## FeCo2Al4 [#139]
r²SCAN results
maximum magnetic moment on an individual atom: 1.49 Bohr magnetons
magnetization: 0.03 T
absolute spin polarisation at the Fermi level: 48 %

## Sc2V3O8 [C2/m]
r²SCAN results
maximum magnetic moment on an individual atom: 1.22 Bohr magnetons
magnetization: 0.00 T
absolute spin polarisation at the Fermi level: 0.00 %
min(E_non-FM) − EFM: -15 meV per magnetic atom

## Gd3Pd2 [#55]
r²SCAN results
remark: the magnetic order is undecided
maximum magnetic moment on an individual atom: 7.20 Bohr magnetons
magnetization: 0.00 T
absolute spin polarisation at the Fermi level: 0.00 %
min(E_non-FM) − EFM: -2 meV per magnetic atom

## Mn3WSe6 [#146]
r²SCAN results
maximum magnetic moment on an individual atom: 4.19 Bohr magnetons
magnetization: 0.27 T
absolute spin polarisation at the Fermi level: 99 %
min(E_non-FM) − EFM: -23 meV per magnetic atom

## MnCu12Ga3 [#123]
r²SCAN results
maximum magnetic moment on an individual atom: 3.94 Bohr magnetons
magnetization: 0.00 T
absolute spin polarisation at the Fermi level: 0.00 %
min(E_non-FM) − EFM: -22 meV per magnetic atom

## ZrCoSn [#189]
r²SCAN results
maximum magnetic moment on an individual atom: 1.33 Bohr magnetons
magnetization: 0.00 T
absolute spin polarisation at the Fermi level: 0.00 %
min(E_non-FM) − EFM: -90 meV per magnetic atom

## MoMnAs2 [#11]
r²SCAN results
maximum magnetic moment on an individual atom: 3.73 Bohr magnetons
magnetization: 0.00 T
absolute spin polarisation at the Fermi level: 0.00 %
min(E_non-FM) − EFM: -86 meV per magnetic atom

## CaY5In3 [#193]
r²SCAN results
remark: the magnetic order is undecided
maximum magnetic moment on an individual atom: 0.31 Bohr magnetons
magnetization: 0.08 T
absolute spin polarisation at the Fermi level: 59 %
min(E_non-FM) − EFM: 2 meV per magnetic atom

## TcAl2 [#139]
r²SCAN results
remark: the magnetic order is undecided
maximum magnetic moment on an individual atom: 0.52 Bohr magnetons
magnetization: 0.22 T
absolute spin polarisation at the Fermi level: 50 %
min(E_non-FM) − EFM: 4 meV per magnetic atom

## ThMnSi2 [#63]
r²SCAN results
maximum magnetic moment on an individual atom: 3.04 Bohr magnetons
magnetization: 0.00 T
absolute spin polarisation at the Fermi level: 0.00 %
min(E_non-FM) − EFM: -21 meV per magnetic atom

## CrFeP [#62]
r²SCAN results
maximum magnetic moment on an individual atom: 2.64 Bohr magnetons
magnetization: 0.00 T
min(E_non-FM) − EFM: -297 meV per magnetic atom

## Cr8HfTi7F48 [#139]
r²SCAN+U results
maximum magnetic moment on an individual atom: 3.14 Bohr magnetons
magnetization: 0.00 T
min(E_non-FM) − EFM: -2 meV per magnetic atom

## Ni7InS16 [R-3]
r²SCAN results
maximum magnetic moment on an individual atom: 1.36 Bohr magnetons
magnetization: 0.06 T
absolute spin polarisation at the Fermi level: 26 %
min(E_non-FM) − EFM: -82 meV per magnetic atom

## Mn2Se3 [#12]
r²SCAN results
maximum magnetic moment on an individual atom: 4.12 Bohr magnetons
magnetization: 0.86 T
absolute spin polarisation at the Fermi level: 100 %
min(E_non-FM) − EFM: 34 meV per magnetic atom

## MnHf7O16 [#1]
r²SCAN0 results
remark: the magnetic order is undecided
maximum magnetic moment on an individual atom: 2.67 Bohr magnetons
magnetization: 0.13 T
min(E_non-FM) − EFM: 0.0 meV per magnetic atom

## Cr8Hf7RuF48 [#2]
r²SCAN+U results
remark: the magnetic order is undecided
maximum magnetic moment on an individual atom: 3.17 Bohr magnetons
magnetization: 0.37 T
absolute spin polarisation at the Fermi level: 100 %
min(E_non-FM) − EFM: -13 meV per magnetic atom

## LiMn3O6 [#8]
r²SCAN results
maximum magnetic moment on an individual atom: 3.14 Bohr magnetons
magnetization: 0.00 T
min(E_non-FM) − EFM: -32 meV per magnetic atom

## Sr(VO)2(PO4)2 [Fdd2]
HSE results
remark: the magnetic order is undecided
maximum magnetic moment on an individual atom: 0.72 Bohr magnetons
magnetization: 0.13 T
min(E_non-FM) − EFM: 0.0 meV per magnetic atom
experiment: ordered moment = 0.9 μB (powder, for V, 1.8 K, saturation magnetization per V)

## La5Pb3 [P63/mcm]
r²SCAN results
maximum magnetic moment on an individual atom: 0.36 Bohr magnetons
magnetization: 0.12 T
absolute spin polarisation at the Fermi level: 71 %
min(E_non-FM) − EFM: 16 meV per magnetic atom

## Cr3S4-type FeTi2S4 [C2/m]
r²SCAN results
maximum magnetic moment on an individual atom: 3.06 Bohr magnetons
magnetization: 0.00 T
absolute spin polarisation at the Fermi level: 0.00 %
min(E_non-FM) − EFM: -90 meV per magnetic atom

## FeCo7 [#229]
r²SCAN+rVV10 results
maximum magnetic moment on an individual atom: 2.99 Bohr magnetons
magnetization: 2.17 T
absolute spin polarisation at the Fermi level: 69 %
min(E_non-FM) − EFM: 189 meV per magnetic atom

## RaMo(AsO4)2 [C2/m]
r²SCAN+U results
maximum magnetic moment on an individual atom: 1.10 Bohr magnetons
magnetization: 0.00 T
min(E_non-FM) − EFM: -9 meV per magnetic atom

## UZr3N4 [#13]
r²SCAN results
remark: the magnetic order is undecided
maximum magnetic moment on an individual atom: 1.20 Bohr magnetons
magnetization: 0.00 T
absolute spin polarisation at the Fermi level: 0.00 %
min(E_non-FM) − EFM: -2 meV per magnetic atom

## CoS [#216]
r²SCAN results
maximum magnetic moment on an individual atom: 2.15 Bohr magnetons
magnetization: 0.00 T
min(E_non-FM) − EFM: -207 meV per magnetic atom

## β-VTeO4
r²SCANh results
remark: the magnetic order is undecided
maximum magnetic moment on an individual atom: 0.70 Bohr magnetons
magnetization: 0.14 T
min(E_non-FM) − EFM: 0.0 meV per magnetic atom

## MgNi12Al3 [#123]
r²SCAN results
maximum magnetic moment on an individual atom: 0.48 Bohr magnetons
magnetization: 0.26 T
absolute spin polarisation at the Fermi level: 60 %
min(E_non-FM) − EFM: 18 meV per magnetic atom

## V12Sn3Si [#47]
r²SCAN results
maximum magnetic moment on an individual atom: 1.23 Bohr magnetons
magnetization: 0.00 T
absolute spin polarisation at the Fermi level: 0.00 %
min(E_non-FM) − EFM: -36 meV per magnetic atom

## La4CuO7 [#12]
r²SCAN+rVV10 results
maximum magnetic moment on an individual atom: 0.44 Bohr magnetons
magnetization: 0.00 T
min(E_non-FM) − EFM: -63 meV per magnetic atom

## Ba4BiO6 [R-3c]
r²SCAN results
remark: the magnetic order is undecided
maximum magnetic moment on an individual atom: 0.13 Bohr magnetons
magnetization: 0.05 T

## Ti3Ga4 [#10]
r²SCAN results
remark: the magnetic order is undecided
maximum magnetic moment on an individual atom: 0.26 Bohr magnetons
magnetization: 0.00 T
absolute spin polarisation at the Fermi level: 0.00 %
min(E_non-FM) − EFM: 0.0 meV per magnetic atom

## Co3Rh [#187]
r²SCAN results
maximum magnetic moment on an individual atom: 2.04 Bohr magnetons
magnetization: 1.54 T
absolute spin polarisation at the Fermi level: 59 %
min(E_non-FM) − EFM: 30 meV per magnetic atom

## MnCoGa [#107]
r²SCAN results
maximum magnetic moment on an individual atom: 3.54 Bohr magnetons
magnetization: 1.52 T
absolute spin polarisation at the Fermi level: 100 %
min(E_non-FM) − EFM: 53 meV per magnetic atom